With PBEsol, we obtain for AgPd<sub>5</sub>AlGa (I4mm) a near-Fermi-level density of states (DOS, window half-width ≈ 0.2 eV) of 0.375 states/eV per atom. Calculations on C<sub>4</sub>H<sub>3</sub>F<sub>2</sub>N (Pbca) with HSE06+D3(BJ) yield a calculated E<sub>g</sub>^dir of 4.678 eV. Calculations on NiCu<sub>2</sub>Sn<sub>4</sub> (R-3m) (-4.5% biaxial strain in the (0001) plane, other dimensions held) with PBEsol yield a near-Fermi-level density of states (DOS, window half-width ≈ 0.2 eV) of 0.360 states/eV per atom, an elastic strain energy of 60.46 meV/atom and a ⟨σ<sub>∥</sub>⟩ (tension positive) of -12.44 GPa. Calculations on Cr<sub>3</sub>Hf<sub>2</sub>Ta<sub>3</sub>C<sub>8</sub> (P2/m) with r2SCAN yield a magnetic moment of 0.45 μB/atom. With r2SCAN+D3(BJ), we obtain for Ga2TeS (P63mc) an average volume per atom of 25.8 Å^3/atom. With PET-OMat-S (machine-learned potential), we obtain for Fe<sub>3</sub>Co<sub>4</sub>Ni<sub>5</sub> (Pmm2) (+1.5% biaxial strain in the (001) plane) an average volume per atom of 11.1 Å^3/atom. Calculations on TiHfSn<sub>2</sub>S<sub>8</sub> (P2/m) with rev-vdW-DF2 yield an average volume per atom of 21.8 Å^3/atom. Calculations on Al<sub>5</sub>Ga<sub>2</sub>P<sub>6</sub>As (R3m) (at 3 GPa) with HSE06 yield a calculated E<sub>g</sub>^dir of 2.906 eV. Calculations on LN-type ZnSnO<sub>3</sub> (+3.6% uniaxial strain along [1-100], other dimensions held) with r2SCAN yield an electron band mass of 0.20 m_e. With vdW-DF-cx, we obtain for NiAu<sub>4</sub> (I4/mmm) a near-Fermi-level density of states (DOS, window half-width ≈ 0.2 eV) of 0.478 states/eV per atom. Calculations on La<sub>4</sub>Bi<sub>3</sub>Te (Cmmm) with PET-OMAD-S (machine-learned potential) yield an energy relative to the I4/mmm ordering of 1.420 meV/atom. Calculations on TaIr<sub>2</sub> (Fd-3m) (on the lattice of TaCo2) with r2SCAN yield a calculated energy gap of 0.00 eV. With PBEsol, we obtain for Au2TlInS4 (P2221) a heat of formation of -0.15 eV atom⁻¹. With evGW0@r2SCAN, we obtain for Ga<sub>2</sub>Al<sub>4</sub>As<sub>3</sub>Sb<sub>3</sub> (P3m1) a calculated E<sub>g</sub>^dir of 0.996 eV. With GAM, we obtain for CrP<sub>2</sub>Se<sub>6</sub> (R3) (-3% biaxial strain in the (0001) plane) a near-Fermi-level density of states (DOS, window half-width ≈ 0.2 eV) of 0.523 states/eV per atom, a spin polarization around the Fermi energy of 61.80 % and a largest local spin magnetic moment μ<sub>spin</sub> of 3.088 Bohr magnetons. With r2SCAN+D3(BJ), we obtain for SO<sub>3</sub> (P2<sub>1</sub>/c) an average volume per atom of 12.6 Å^3/atom. When it is measured, the volume is 13.78 Å³/atom (diffraction). Calculations on ZnAl2Se4 (R-3m) (+2% biaxial strain in the (0001) plane) with HSE06+D3 yield a calculated E<sub>g</sub>^dir of 2.008 eV, a m<sub>h</sub>* (harmonic average over directions) of 0.706 m_e, an elastic strain energy of 7.202 meV/atom and a ⟨σ<sub>∥</sub>⟩ (tension positive) of 2.444 GPa. In the lab, unstrained ZnAl2Se4 (I-4) shows a band gap of 3.52 eV (13 K, optical energy gap). Calculations on LiHSe (Pmc2<sub>1</sub>) (on the lattice of LiHS) with HSE06@PBE yield a calculated energy gap of 3.37 eV. Calculations on nickeline (NiAs) (+0.75% biaxial strain in the (0001) plane) with LDA yield a calculated energy gap of 0.00 eV. Measurements on unstrained NiAs (niccolite, P63/mmc) find a band gap of 0 eV (metallic, no gap). With HSE06, we obtain for KInO<sub>2</sub> (R-3m) a calculated energy gap of 3.74 eV. Calculations on As<sub>2</sub>TeSeBr<sub>2</sub> (Pm) with PBEsol yield a calculated E<sub>g</sub>^dir of 0.942 eV. With PBEsol, we obtain for ordered Mg<sub>0.4</sub>Zn<sub>0.6</sub>S (Imm2) a heat of formation of -1.04 eV atom⁻¹. With r2SCAN, we obtain for Pb<sub>4</sub>Zr<sub>3</sub>O<sub>10</sub> (I4/mmm) a m<sub>h</sub>* (harmonic average over directions) of 0.634 m_e. With HSE06, we obtain for LaCu<sub>2</sub>BiO<sub>2</sub>Se<sub>2</sub> (P4mm) a calculated energy gap of 1.17 eV.